DFT results

Li5Ni3Mn2O10 [P-1]; r2SCAN+U; volume: 8.5 Å³/atom
strontium lanthanum rhodium germanide (SrLa$_2$Rh$_4$Ge$_3$) [P$\bar{4}$m2, no. 115]; r2SCAN; volume: 20.3 Å³/atom
Mg6TiO8 [Fm-3m]; r2SCAN+rVV10; volume: 9.9 Å³/atom
MnSeO$_3$ [Pnma, no. 62]; r2SCAN+rVV10; volume: 12.1 Å³/atom; vs experimental value: volume = 12.33 Å³/atom (diffraction)
Nb8Re [I4/mmm]; r2SCAN; volume: 17.6 Å³/atom
antiperovskite Ca$_3$SbN; HSE06; volume: 22.8 Å³/atom; vs experimental value: volume = 22.87 Å³/atom (diffraction)
K$_3$SbSe$_4$ [R3c, no. 161]; r2SCAN+rVV10; volume: 31.4 Å³/atom; vs experimental value: volume = 31.74 Å³/atom (diffraction)
PtVO4 [Cmmm]; r2SCAN; volume: 10.3 Å³/atom
Ba-Mg-Ag compound Ba$_3$Mg$_4$Ag$_4$ [Immm, no. 71]; r2SCAN; volume: 28.7 Å³/atom
Zr-Zn-In compound ZrZnIn [Cmmm, no. 65]; r2SCAN; volume: 19.6 Å³/atom
titanium aluminum nitride (Ti$_3$AlN) [Cmcm, no. 63]; r2SCAN; volume: 13.8 Å³/atom
palladium hafnium zirconium oxide (PdHf$_7$Zr$_8$O$_{32}$) [P1, no. 1]; r2SCAN; volume: 11.3 Å³/atom
MgSb$_4$Te$_7$ [P$\bar{3}$m1, no. 164]; HSE06+D3; volume: 29.5 Å³/atom
K$_8$LiAg$_7$Bi$_8$Cl$_{40}$ [C2, no. 5]; HSEsol; volume: 30.6 Å³/atom
AgCuHgSnTe$_4$ [I$\bar{4}$, no. 82]; r2SCAN; volume: 32.1 Å³/atom
Ba2O [P4/nmm]; r2SCAN; volume: 41.7 Å³/atom